GeSiW, slab cut parallel to the (100) plane, ca. 8 Å thick, outermost germanium exchanged for platinum; PBE; vacuum work function: 4.83 eV
fcc Cu(111), 4.2 Å thick; PW91; vacuum work function: 4.72 eV [lab value: work function = 4.95 eV (fcc, (111) face)]
HfPtS2Te2 [Pm], sheet, 1 layer; rev-vdW-DF2 (remark: doubtful); vacuum work function: 3.92 eV
Al, (0001) film, about 12 Å thick, with Ni for the outermost Al; PBEsol; vacuum work function: 4.69 eV